First-principles data

When NiWO(PO4)2 in Pnma is calculated with r2SCAN+U (remark: without LO-TO splitting), the highest Γ-point phonon frequency is 1212 1/cm. When Na2BeSe2 in Ibam is calculated with r2SCAN+rVV10, the theoretical minimum direct band gap is 3.66 eV. We ran Meep, on r2SCAN+rVV10 on ScIr3B in Pm-3m and found that its WGP extinction ratio at 365 nm is 45.7 dB and its wire-grid transmittance T at λ = 365 nm is 61 %. When MnRh2O4 in P2/m is calculated with Boltzmann equation in the hybrid HSE06 (remark: without scattering by spins), the κph anisotropy ratio (max/min, 300 K, HSE06-BTE) is 4.84, the LTC in the most thermally resistive direction at 300 K from the phonon Boltzmann equation at the HSE06 level is 3.04 W/mK and the Tr(κph)/3 at 300 K at the HSE06 level is 10.0 W/mK. We ran DFT-r2SCAN on CdGa4ON4 in R3m and found that its atomic volume is 11.9 Å^3/atom. Measurements on In2O3 (bixbyite, Ia-3) find a density of 7.12 g/cm³ (theoretical density from X-ray cell). Measurements on In2O3 (cubic bixbyite, Ia-3) find a band gap of 2.7 eV (single crystal, photoemission). Measurements on In2O3 (cubic, Ia-3) find a band gap of 2.8 eV. When In2O3 in Pbcn is calculated with r2SCANh, the theoretical minimum direct band gap is 2.44 eV, the theoretical Eg^SOC is 2.44 eV, the mass density is 7.55 g/cc and the formation energy with respect to competing phases is 40 meV/atom. We ran r2SCAN+rVV10 on HgWS2 in P-6m2 and found that its E_f is -0.67 eV atom⁻¹. We ran DFT-r2SCAN on Y2ZrBeB5 in P-6m2 and found that its atomic volume is 12.0 Å^3/atom. When SrNd2B15H2 in I4/mmm is calculated with DFT-r2SCAN, the smallest eigenvalue of the plasma frequency tensor is 1.89 eV, the ratio of the two largest principal plasma energies (smaller/larger) is 1, the planar-surface αs is 53 %, the daylight transmittance at a film thickness of 10 nm is 79 %, the −ε1/ε2 at 633 nm is 0.00 and the power reflection coefficient at 633 nm is 9 %. We ran DFT-r2SCAN on MoRuIrB6 in Ama2 and found that its B0 is 312 GPa. We ran Boltzmann equation in PET-MAD, on a structure that the potential relaxed and DFT didn't, with Sb's mass set to 180.9 on LaPtSbO6 in P312 (temperature: 300, mass of: Sb, mass: 180.9) and found that its wave-like tunneling fraction of κL at 300 K from the Boltzmann transport equation with a machine learning potential and one element's atomic mass altered is 2.28 %, its 4ph share of the total scattering rate of heat-carrying phonons at 300 K (phonon BTE with an ML potential, mass substitution on one element) is 4.5 %, its phonon mean free path at 50% cumulative lattice thermal conductivity at 300 K (BTE, machine-learning potential, one element's mass changed) is 27.8 nm, its lattice thermal conductivity along the a axis at 300 K from the Boltzmann transport equation using a machine learning interatomic potential, with the mass of one element altered is 7.62 W/mK, its κL along b at 300 K (BTE, MLIP, one element's mass modified) is 7.62 W/mK and its κ_lat,c (300 K, BTE, ML potential, mass substitution on one element) is 5.05 W/mK. We ran r2SCAN+rVV10 on Y4BiMgSe4 in I4/m and found that its G is 39 GPa and its tensile modulus is 100 GPa.